DFT results

formula & space group & case & functional & remark & result & measured \\
\hline
monoclinic B$_{2}$Cl$_{3}$I$_{3}$ & Pm & at 4.5 GPa & DFT-LDA & - & computed lowest direct band-gap energy E$_{dir}$ 2.262 eV & - \\
orthorhombic As$_{3}$GaIn$_{4}$P$_{2}$ & Imm2 & +3% biaxial strain in the (001) plane, other dimensions held & DFT (PBEsol) & - & E$_{strain}$ 18.38 meV per atom; mean in-plane normal stress in the tension-positive convention 3.555 GPa & - \\
tetragonal Ag$_{2}$CuKO$_{2}$ & I4/mmm & - & HSE06 hybrid DFT & doubtful & computed lowest direct band-gap energy E$_{dir}$ 2.841 eV & - \\
Sc4SiO8 & C2/m & - & DFT (PBEsol) & - & formation energy -3.31 eV atom⁻¹ & - \\
Na2CsNbO4 & I-42m & -3% biaxial strain in the (001) plane & vdW-DF3-opt2 & without LO-TO splitting & highest optical phonon frequency at Γ 800 cm^-1 & - \\
orthorhombic AlInP$_{2}$ & Pmm2 & - & r2SCAN meta-GGA & - & average volume per atom 22.9 Å^3/atom & - \\
tetragonal Nb$_{2}$Pt & I4/mcm & -1.6% biaxial strain in the (001) plane & HSE06 hybrid DFT & without LO-TO splitting & highest optical phonon frequency at Γ 272 cm^-1 & - \\
trigonal AgCl$_{6}$RbSn & P312 & - & DFT (PBEsol) & - & C$_{33}$ 13.82 GPa; C$_{44}$ 6.01 GPa; polycrystalline Poisson's ratio ν (Hill average) 0.358; longitudinal acoustic velocity (polycrystalline average) 2.569 km s⁻¹; isotropic aggregate V$_{S}$ 1.206 km s⁻¹; elastic Debye temperature θ$_{D}$ 128.3 K & - \\
α-beryllium oxide & - & - & HSE06 hybrid DFT & - & computed electronic band gap 9.52 eV & band gap = 10.6 eV (wurtzite) \\
BiInSe3 & P21/m & - & DFT (PBEsol) & - & computed electronic band gap 0.63 eV & BiInSe3 (alloy, R-3m): band gap = 0.85 eV (film, optical) \\
LaRh3Al2 & P6/mmm & - & r2SCAN meta-GGA & - & density of states within about 0.2 eV of the Fermi energy 0.509 states/eV per atom; unscreened plasma energy averaged over polarisation directions 5.403 eV; in-plane Drude plasma frequency 3.411 eV; free-carrier plasma energy in the c direction 8.020 eV; direction-averaged resistivity scaling figure of merit (ρ$_{0λ}$) 11.26 10⁻¹⁶ Ω m²; resistivity–mean free path product in the basal plane 23.73 10⁻¹⁶ Ω m² & - \\
monoclinic Au$_{3}$F$_{2}$H$_{4}$Li$_{3}$ & Cm & - & r2SCAN meta-GGA & - & lowest Γ-point phonon frequency excluding acoustic modes (imaginary reported as negative) 53.82 cm^-1; average ε$_{∞}$ 8.152; direction-averaged n(0) 2.855 & - \\
monoclinic CrNbO$_{6}$Sr$_{2}$ & C2/m & at 4 GPa & MACE-MPA-0 (machine-learned potential) & not the ground state; without LO-TO splitting & highest optical phonon frequency at Γ 816 cm^-1 & - \\
M'-gadolinium tantalate & - & +2% biaxial strain in the (001) plane & DFT (PBEsol) & without LO-TO splitting & highest optical phonon frequency at Γ 775 cm^-1 & - \\
vacancy-ordered double perovskite Cs2HfBr6 & Fm-3m & - & DFT (PBEsol) & without LO-TO splitting & highest optical phonon frequency at Γ 199 cm^-1 & - \\
MgZnSe2 & R3m & - & PET-OMat-S (machine-learned potential) & - & bulk modulus 49 GPa & - \\
ScTi2B6 & P6/mmm & on the lattice of ScV2B6 & WC & - & density of states within about 0.2 eV of the Fermi energy 0.180 states/eV per atom & - \\
monoclinic CaO$_{10}$SrTe$_{2}$Zn$_{2}$ & C2 & - & G0W0+BSE & - & n at 589 nm including e–h interaction 1.828 & - \\
CaTl2Te4 & Cccm & - & HSE03+SOC & - & computed electronic band gap 0.28 eV & - \\
orthorhombic B$_{2}$CRh$_{2}$Y & Fmmm & - & PBEsol+DMFT & - & largest persistent d-electron local moment in the paramagnet 0.057 μB; highest instantaneous on-site magnetic moment of the d electrons 1.226 μB; effective mass enhancement 1.059 & - \\
rhombohedral B$_{2}$O$_{6}$SrY & R-3 & - & HSE06 hybrid DFT & - & average volume per atom 13.4 Å^3/atom & - \\
orthorhombic CdHg$_{2}$S$_{3}$TeZn & Amm2 & +2.25% shear strain between [010] and [001] & GAM & without LO-TO splitting & highest optical phonon frequency at Γ 258 cm^-1 & - \\
trigonal C$_{4}$Mo$_{2}$SiZr & P3m1 & -1% biaxial strain in the (10-10) plane & TPSS & - & computed electronic band gap 0.00 eV & - \\
open-framework silicon (Si24) & - & - & SevenNet-0 (machine-learned potential) & - & average volume per atom 22.0 Å^3/atom & Si (Fd-3m): volume = 20.02 Å³/atom (diffraction) \\